Compound  Symmetry  Functional  Result  experiment
tetragonal RbClF4  I4/mcm, #140  DFT-HSE06  calculated minimum direct energy gap 5.62 eV  -
trigonal La2PtO2  P-3m1, #164  DFT-HSE06  calculated minimum direct energy gap 2.02 eV; volumetric mass density 8.33 g cm⁻³; formation energy with respect to competing phases 107 meV atom⁻¹  -
trigonal MgZn2N2  P-3m1, #164  DFT-HSE06  calculated minimum direct energy gap 1.45 eV  -
KSi  P-43n  DFT-HSE06  calculated minimum direct energy gap 1.82 eV  -
TlBiTe2  P63/mmc  DFT-HSE06  calculated minimum direct energy gap 0.95 eV  -
monoclinic Rb2TaAgPo4  C2, #5  r2SCAN+rVV10  calculated minimum direct energy gap 1.32 eV  -
hexagonal LiCl  P63/mmc, #194  r2SCAN0  calculated minimum direct energy gap 9.08 eV; volumetric mass density 2.13 g cm⁻³; formation energy with respect to competing phases 9 meV atom⁻¹  LiCl (Fm-3m): band gap = 9.4 eV, density = 2.07 g/cm³ (theoretical density)
tetragonal TaBS4  I41/amd, #141  DFT-r2SCAN  calculated minimum direct energy gap 1.19 eV  -
cubic Si(CN2)2  Pn-3m, #224  DFT-PBE  calculated minimum direct energy gap 4.26 eV  -
monoclinic GaTaO4  P21, #4  DFT-HSE06  calculated minimum direct energy gap 4.76 eV  -
rhombohedral Ra2SrMoO6  R-3, #148  DFT-HSE06  calculated minimum direct energy gap 3.61 eV; volumetric mass density 7.51 g cm⁻³; formation energy with respect to competing phases -48 meV atom⁻¹  -
tetragonal ordered CuIn0.5Al0.5S2  I-4, #82  DFT-HSE06  calculated minimum direct energy gap 2.10 eV; volumetric mass density 4.11 g cm⁻³; formation energy with respect to competing phases 3 meV atom⁻¹  -